r2SCAN+D3(BJ) predicts that Sb2S3 (#14) has a lowest q = 0 optical phonon frequency ν_opt (minus sign if imaginary) of 28.56 1/cm.

r2SCAN predicts that Cu4TiS4 (#121) has a cell volume per atom of 17.2 Å³ per atom.

r2SCAN predicts that Nb5Pt (#65) has a lowest q = 0 optical phonon frequency ν_opt (minus sign if imaginary) of 90.14 1/cm.

r2SCAN gives SrSnS2 (R-3m) (on the lattice of SrPbS2) a computed bandgap energy of 1.63 eV.

PET-MAD-S 1.6 (machine-learned potential) gives V3Zn4 (#191) a cell volume per atom of 14.0 Å³ per atom.

HISS predicts that BaYZn4 (Immm) (remark: doubtful: it relaxed to a cell whose proportions differ from the given one's by over 8%) has a cell volume per atom of 24.3 Å³ per atom.

PET-OMAD-S (machine-learned potential) gives Hf2Mo3Pt (#166) (remark: without LO-TO splitting) an ω_max(Γ) of 296 1/cm.

BLYP gives Re2Al (#139) a density of states within about 0.2 eV of the Fermi energy of 0.504 states/eV per atom.

HSE06 gives Cs2SeI4 (#139) ((001)-plane biaxial strain: +2.4%, cell clamped out of plane) a computed bandgap energy of 2.60 eV.

PBEsol gives CsCuCl2 (#166) (remark: doubtful: two programs disagree under PBEsol) a cell volume per atom of 44.3 Å³ per atom.

optB88-vdW gives ordered PbS0.6Se0.4 (#166) a cell volume per atom of 29.2 Å³ per atom.

optB86b-vdW gives CaCuPtSi2 (#119) a density of states within about 0.2 eV of the Fermi energy of 0.450 states/eV per atom.

LDA gives Co2B (#140) a cell volume per atom of 8.1 Å³ per atom. Experimentally, it has a volume of 8.85 Å³/atom (diffraction).

PBEsol predicts that TaHf2Mo3Al2 (C2) has a cell volume per atom of 16.8 Å³ per atom.

r2SCAN predicts that Ga2BAs2Sb (#44) has a lattice parameter a of 3.898 angstrom, a lattice constant b of 11.63 angstrom, a c of 5.588 angstrom, a density ρ of 5.532 g/cm³ and an average nearest-neighbor distance of 2.248 angstrom.

PET-OMAD-S (machine-learned potential) predicts that ZrAgAl2 (#123) has a G_VRH of 53.17 GPa, an isotropic Young's modulus in the Voigt–Reuss–Hill (VRH) scheme of 136.5 GPa, a stiffness matrix element C11 of 154.6 GPa, a stiffness matrix element C12 of 79.75 GPa, a stiffness matrix element C13 of 84.19 GPa and a stiffness matrix element C33 of 139.7 GPa.